formula  space group  system  experiment  theory  remark  result
monoclinic Mo2CoS4  C2/m  -1.5% biaxial strain in the (010) plane  unstrained Mo2CoS4 (C2/m): volume = 15.82 Å³/atom (diffraction)  MACE-MPA-0 (machine-learned potential)  -  cell volume per atom 15.0 A^3/atom
rhombohedral ordered Sc0.5In0.5N  R-3m  -  -  PBE  -  hole effective mass m_h* harmonically averaged over directions 0.420 m_0
tetragonal ordered W0.5Mo0.5O3  P4cc  -2.25% biaxial strain in the (001) plane, other dimensions held  -  PBEsol  -  theoretical smallest direct gap 0.946 eV
AlBAs2  P-6m2  -  -  PBE+D3(BJ)  -  incompressibility 50 GPa
MnCoNi6  P4/mmm  -1% uniaxial strain along [001]  -  PBE  -  DOS within ~0.2 eV of E_F 1.144 states/eV per atom; degree of spin polarisation around E_F -65.01 %; maximum site-projected spin moment 3.283 μB; E_strain 0.488 meV/atom; tension-positive uniaxial stress -1.582 GPa
GaS  -  sheet, +2.4% biaxial strain in its plane  -  r2SCAN+SOC  without LO-TO splitting  ω_max(Γ) 348 cm⁻¹
rhombohedral RuCo2PdSi8  R3m  -  -  PBE  -  cell volume per atom 14.2 A^3/atom
PbBr2 (lead dibromide)  -  sheet, +2.4% biaxial strain in its plane  -  PBEsol  -  ⟨d_NN⟩ 3.040 Å; geometric thickness (center to center of the outermost atoms) 3.206 Å; shortest Br nearest-neighbour distance 3.040 Å; distance from bromine to the furthest atom in its first coordination sphere 3.040 Å
monoclinic NbWS3Se  C2/m  -0.75% biaxial strain in the (100) plane  -  GFN1-xTB (tight binding)  -  theoretical bandgap 0.00 eV
orthorhombic W2O3S3  Cmm2  at 2 GPa  -  rev-vdW-DF2  -  a 7.297 Å; lattice parameter b 9.192 Å; unit cell dimension c 4.867 Å; theoretical density 5.207 g/cm3; ⟨d_NN⟩ 1.990 Å; shortest O nearest-neighbour distance 1.728 Å
Li2Ag3  I4/mmm  +2.4% biaxial strain in the (001) plane  -  PBEsol  -  a 3.288 Å; unit cell dimension c 14.56 Å; theoretical density 7.116 g/cm3; ⟨d_NN⟩ 2.711 Å; shortest Li nearest-neighbour distance 2.699 Å; distance from lithium to the furthest atom in its first coordination sphere 3.288 Å
BaCaZr2O6  P4/mmm  -  -  PBEsol  -  cell volume per atom 14.2 A^3/atom
rhombohedral ordered Sn1.5Ge1.5N4  R3  -  -  PET-OMat-S (machine-learned potential)  -  G_Hill 56.26 GPa; polycrystalline Young's modulus (Hill) 146.3 GPa; C11 202.5 GPa; C12 73.22 GPa; C13 72.24 GPa; C33 263.1 GPa
monoclinic Nb4Co7Cu  P2/m  +1% uniaxial strain along [001]  -  PBEsol  -  cell volume per atom 12.4 A^3/atom
ScBiFe2O6  R3  -  -  LDA  doubtful  effective mass of electrons 4.40 m_0
orthorhombic ScPb2NbO6  Amm2  -  -  PBEsol  doubtful: it includes the strain energy of another functional's geometry  ΔE_f -2.35 eV per atom